Simulation summary

crystal & space group & case & experiment & method & remark & calculated band gap [eV] \\
\hline
Nb4C3 & C2/m & - & - & r2SCAN meta-GGA & - & 0.00 \\
BaPdO3 & C2/m & - & - & HSE06 hybrid DFT & - & 3.21 \\
trigonal Mo3S2Se2Te2 & P3m1, #156 & - & - & TM & - & 0.00 \\
orthorhombic O4SnZn2 & Cmmm, #65 & - & - & PBEsol+D3(BJ) & - & 0.69 \\
trigonal BBaBrO3Pb & P3, #143 & +2.4% biaxial (0001) strain at constant perpendicular cell length & - & GLLB-SC & - & 6.97 \\
tetragonal BeCdGeO4 & I-4, #82 & - & - & HSE06 hybrid DFT & - & 4.26 \\
trigonal CGe3Si2 & P3m1, #156 & +1% biaxial (10-10) strain at constant perpendicular cell length & - & GFN1-xTB (tight binding) & - & 0.00 \\
Sr2Ta2O7 & Cmcm & at 15 GPa & Sr2Ta2O7 (Cmcm) at ambient pressure: band gap 4.6 eV & HSE06 hybrid DFT & - & 4.23 \\
TiSiC2 & P-4m2 & -1% uniaxial strain along [110] & - & r2SCAN meta-GGA & - & 0.80 \\
tetragonal As2Li2MgZn & P-4m2, #115 & - & - & DD-RSH-CAM & - & 1.90 \\
tetragonal AuZr & P4/nmm, #129 & - & - & DFT-LDA & - & 0.00 \\
rhombohedral AlAs4Ga2In & R3m, #160 & - & - & HSE06 hybrid DFT & - & 0.89 \\
orthorhombic IO3Rb & Pmn21, #31 & - & IO3Rb (R3m): band gap 4.0 eV (powder) & evGW0@r2SCAN & - & 4.12 \\
trigonal In7Sn2 & P-31m, #162 & (11-20) plane strained biaxially by -0.8% & - & HSE06 hybrid DFT & - & 0.00 \\
orthorhombic NiSn2 & Pnnm, #58 & - & - & HSE06 hybrid DFT & doubtful: it relaxed to a cell whose proportions differ from the given one's by over 8% & 0.00 \\
tetragonal Al2AsSb & I-42d, #122 & (001) plane strained biaxially by -1.2% & - & HSE06 hybrid DFT & - & 1.82 \\